crystal & symmetry & system & experiment & method & remark & result \\
\hline
rhombohedral NbFrF6 & R-3 & - & - & DFT-PBEsol & - & bulk modulus 6 GPa \\
tetragonal MoAl2O6(001) & P4_2/mnm & 8.6 Å slab & - & WC & doubtful: it includes the strain energy of another functional's geometry & surface energy 1.58 J/m2 \\
hexagonal Al3CuTi2(10-10) & P6_3/mmc & 8.9 Å slab & - & r2SCAN+D3(BJ) & - & work function 4.12 eV \\
HfO2 & P42/nmc & (101) surface, 14.6 Å film & - & DFT (LDA) & doubtful: it includes the strain energy of another functional's geometry & surface energy 1.50 J/m2 \\
CsCl-type NpAs(110) & Pm-3m & 7.3 Å slab & - & MS-PBEl & - & magnetic moment 2.04 μB/atom \\
HP-clinoenstatite MgSiO3 & - & hydrogen dopant on an oxygen site (4-fold site), on 1 of 24 sublattice sites & - & hybrid DFT (HSE06) & - & substitution energy 7.50 eV \\
ScZrTe & P4/nmm & (001) surface, 7.9 Å film & - & hybrid DFT (HSE06) & - & density of states within about 0.2 eV of the Fermi level 1.092 states/eV per atom \\
wurtzite-derived Zn2PN3 & - & nickel dopant on a phosphorus site, x_Ni = 12.5% & undoped Zn2PN3 (Cmc21): band gap = 3.8 eV (powder, 295 K, diffuse reflectance) & DFT (r2SCAN) & - & computed widest gap near the Fermi level 1.977 eV; computed gap between filled and empty levels 0.339 eV \\
monoclinic TiZrSe4 & P2/m & arsenic dopant on a selenium site (next to 1 Ti and 2 Zr), on 1 of 16 sublattice sites & - & DFT (r2SCAN) & doubtful: it includes the strain energy of another functional's geometry & substitution energy 1.98 eV \\
rhombohedral ZnAuMgBa(11-20) & R3m & 4.7 Å slab & - & DFT (r2SCAN) & - & surface energy 0.67 J/m2 \\
Sc3CuAl2 & P4/mmm & - & - & DFT (r2SCAN) & - & lattice constant a 3.231 Å; lattice constant c 10.68 Å; density 3.759 g/cm³; mean distance to the nearest neighbour 2.871 Å; shortest distance between two atoms 2.794 Å \\
TiFeSi & P-62m & Ge substituting for Si (next to 3 Fe and 6 Ti), 1 in 9 & - & DFT (r2SCAN) & doubtful: the average over energy may be far from the value at the Fermi level itself, and can even change the other way & density of states within about 0.4 eV of the Fermi level 0.597 states/eV per atom; spin polarisation near the Fermi level 13.83 % \\